Calculated properties

Ba4Bi3 (I-43d) / r2SCAN+rVV10 / volume: 42 Å3/atom; vs expt.: volume 41.94 Å³/atom (diffraction)
K2Ti6O12S (C2/m) / r2SCAN+rVV10 / volume: 15 Å3/atom
Nb₂Os₄Si₃ (Ima2, no. 46) / PBE / volume: 15 Å3/atom
CoGa₅Gd₃ (P6̄2m, no. 189) / r2SCAN / volume: 20 Å3/atom
C₂Cl₇La₆ (C2/m, no. 12) / r2SCAN+rVV10 / volume: 27 Å3/atom
F₆FeTl (R3̄, no. 148) / r2SCAN / volume: 14 Å3/atom
Pd₃Te₂ (Cmcm, no. 63) / r2SCAN / volume: 20 Å3/atom
AsCoFe (Pnma, no. 62) / PBE / volume: 12 Å3/atom
SbSeOF7 (Cm) / r2SCAN / volume: 16 Å3/atom
BiMgRhRu (F4̄3m, no. 216) / r2SCAN / volume: 17 Å3/atom
AgCdCl₆Cs₂ (I4/mmm, no. 139) / r2SCAN / volume: 29 Å3/atom
IrSb₃Zr₅ (P6₃/mcm, no. 193) / r2SCAN / volume: 21 Å3/atom